DFT results

Co2Al5 (space group P63/mmc)
functional: DFT-PBEsol
longitudinal speed of sound: 7.59 km/s
transverse speed of sound: 4.50 km/s
Debye temperature: 622 K
experimental value: Debye temperature = 601 K (single crystal, calorimetric, relaxation calorimetry)

1T-hafnium ditelluride
functional: optB88-vdW
longitudinal speed of sound: 2.61 km/s
transverse speed of sound: 1.59 km/s
Debye temperature: 161 K